Computed values

tetragonal CuRh2Ti in P4/mmm by hybrid DFT (HSE06) -> cell volume per atom 13.4 Å^3/atom
monoclinic Sn4Au4La2SrBa in C2/m by WC -> electronic density of states near the Fermi level (within about 0.4 eV) 0.468 states/eV per atom
monoclinic Hg2Zn4Se2TeS3 in C2 by DFT (PBEsol) -> electron effective mass m* 0.06 m0
BaReF6 in R-3 by r2SCAN+rVV10 -> net spin moment 0.38 μB per atom
orthorhombic SeOF2 (seleninyl difluoride) in Pca21, at 8 GPa by r2SCAN+D3(BJ) -> cell volume per atom 12.4 Å^3/atom; vs experimental value: SeOF2 (Pca21) at ambient pressure: volume = 16.44 Å³/atom (diffraction)
rhombohedral SnLi2I6 in R-3 by rVV10 -> hole effective mass mh* harmonically averaged over directions 0.443 m0, polycrystalline shear modulus in the Voigt-Reuss-Hill approximation 8.39 GPa, isotropic Young's modulus in the Voigt–Reuss–Hill (VRH) scheme 21.69 GPa, single-crystal elastic constant C11 34.30 GPa, single-crystal elastic constant C12 12.44 GPa
cubic PdPtTiMg in F-43m by HSE12s (remark: without LO-TO splitting) -> maximum zone-center phonon frequency (no LO-TO splitting) 303 cm-1
trigonal Al3As2Sb in P3m1, (0001)-plane biaxial strain: +2% by DFT (PBEsol) -> E_strain 8.133 meV/atom, mean in-plane normal stress in the tension-positive convention 2.571 GPa